First-principles data

1. Ba2ZrHfO6 [P4/mmm]: WC volume per atom 14.5 Å³/atom
2. palladium niobium telluride Pd₃Nb₂Te₈ [Pbam, #55]: DFT (PBE) volume per atom 28.9 Å³/atom
3. GeSi2 [C2/m], -3% biaxial strain in the (001) plane: GFN1-xTB (tight binding) volume per atom 22.0 Å³/atom
4. PtBi2 [P-3m1], started as C2/m: rSCAN computed bandgap 0.00 eV [measured: PtBi2 (Pa-3): band gap = 0 eV (a metal, no gap)]
5. ordered Sc₀.₇₅Al₀.₂₅N [Cmmm, #65], ε_biax = +1.6% in the (001) plane: DFT (PBEsol) lowest zone-center optical phonon frequency (negative if imaginary) 150.4 1/cm
6. ScCuPCl [R3m, #160]: vdW-DF Fermi-surface average of vF 1.916 10⁵ m/s, highest spin moment of any atom 0.001 μ_B
7. magnesium zinc sulfide MgZn₅S₆ [Cm, #8], +3% [001] uniaxial strain: PET-MAD-S 1.6+D3(BJ) (machine-learned potential) ΔE vs. the undeformed cell 4.096 meV atom⁻¹, uniaxial stress (tension positive) 2.261 GPa
8. W [Im-3m]: DFT (r2SCAN) volume per atom 16.0 Å³/atom [measured: volume = 15.85 Å³/atom (diffraction)]
9. lithium gold aluminum nitride Li₂AuAlN₂ [Pmn2₁, #31]: DFT (r2SCAN) (remark: doubtful: so small a gap may close between the k-points) computed bandgap 0.08 eV
10. Pb2ZrTiO6 [P4mm], at 2.5 GPa: DFT (r2SCAN) D_calc 8.063 g/cc, average distance from each atom to its closest neighbor 2.069 Å, min. NN distance for Pb 2.505 Å
11. BiSb3Te6 [R3m], -0.5% uniaxial strain along [1-100]: SevenNet-l3i5+D3(BJ) (machine-learned potential) volume per atom 31.9 Å³/atom
12. Ti2W2CN [I-4m2]: DFT (r2SCAN) density of electronic states g(E) within roughly 0.2 eV on either side of the Fermi level 0.744 states/eV per atom
13. Cu₄HgS₃Se₂ [Cm, #8]: DFT (PBEsol) volume per atom 19.2 Å³/atom
14. HfSiC₂ [P6₃mc, #186], ε_biax = +0.8% in the (0001) plane: PET-MAD-S 1.6 (machine-learned potential) ΔE vs. the undeformed cell 1.687 meV atom⁻¹, mean in-plane normal stress in the tension-positive convention 2.547 GPa
15. MnPt2Co [P3m1]: PET-OMat-S (machine-learned potential) (remark: not the ground state) compression modulus 169 GPa
16. KNaFeF4 [I4mm], at 9 GPa: DFT (PBEsol) lattice parameter a 3.933 Å, c 11.64 Å, D_calc 3.576 g/cc, average distance from each atom to its closest neighbor 2.045 Å, shortest Na nearest-neighbour distance 2.192 Å, maximum first-shell bond length around sodium 2.796 Å
17. ScAlO3 [C2/m], -2.25% biaxial strain in the (001) plane: DFT (PBE) hole conductivity effective mass (directional harmonic mean) 2.044 m0, ΔE vs. the undeformed cell 11.44 meV atom⁻¹, mean in-plane normal stress in the tension-positive convention -7.751 GPa
18. zinc indium gallium oxide Zn₃InGaO₆ [R3m, #160]: DFT (PBEsol) hole conductivity effective mass (directional harmonic mean) 0.929 m0
19. ordered Mg₀.₅Cd₀.₅Te [P3m1, #156], ε_biax = +1.5% in the (0001) plane: DFT-LDA computed bandgap 1.07 eV
20. ordered Hf₀.₅Zr₀.₅SeTe, 2D sheet: DFT (PBE) formation enthalpy -1.11 eV/atom
21. TaW3Si3Ge [Pmm2]: DFT (PBE) (remark: doubtful: it includes the strain energy of another functional's geometry) formation enthalpy 0.10 eV/atom
22. ordered Sn₀.₈₇₅Ge₀.₁₂₅ [Cm, #8]: DFT (PBEsol) formation enthalpy 0.04 eV/atom
23. W4S7Se [P3m1]: PBE+D3(BJ) volume per atom 17.7 Å³/atom
24. Sn₂Si₃CGe₄ [R3m, #160]: DFT (PBEsol) lattice parameter a 3.907 Å, c 48.87 Å, D_calc 4.813 g/cc, average distance from each atom to its closest neighbor 2.308 Å